With GGA-PBEsol, we obtain for low-temperature monoclinic BiPO₄ a density of 6.812 g/cm3, a nearest-neighbor distance averaged over all atoms of 1.694 Å, a unit-cell edge length a of 6.477 Å, a unit-cell edge length b of 6.969 Å, a cell length c of 8.157 Å and a cell angle beta (conventional cell) of 126.4 °. Measurements on it find b = 6.942 Å (300 K, powder X-ray diffraction, on the paper's own axes). Measurements on BiPO4 (P21/m) find a density of 6.323 g/cm³. Calculations on Mg2Zn3O5 in Cm (-1.2% biaxial strain in the (001) plane) with GGA-PBEsol yield a calculated lowest direct bandgap of 1.487 eV. When Zn0.6Mg0.4O (alloy, wurtzite, P63mc) is measured, the optical gap is 4.35 eV (film, 298 K, direct-gap plot, excitonic edge, barrier layer, optical transmittance). Calculations on SnGe5 in C2/m (-0.5% biaxial strain in the (001) plane) with PET-MAD-S 1.6 (machine-learned potential) yield a mean atomic volume of 24.8 Å^3/atom. Calculations on AlB₃N₂As₂ in Pmm2, No. 25 with optB88-vdW yield an electron effective mass of 0.53 m_e. With HSE06@PBE, we obtain for Zr₂GeSiO₈ in C2/m, No. 12 a calculated electronic band gap of 3.28 eV. With r²SCAN, we obtain for Nb₅CN₄ in R3̄m, No. 166 (pressurized to 3 GPa) a mean atomic volume of 10.8 Å^3/atom. With r2SCAN+rVV10, we obtain for NbTiSiGe in Pm, No. 6 (remark: doubtful: it includes the strain energy of another functional's geometry) an E_form of -0.59 eV atom⁻¹. With GGA-PBEsol, we obtain for BaB2ZrO6 in R-3 (+2% biaxial strain in the (0001) plane, other dimensions held) (remark: doubtful) a mh* (harmonic average over directions) of 2.393 m_e.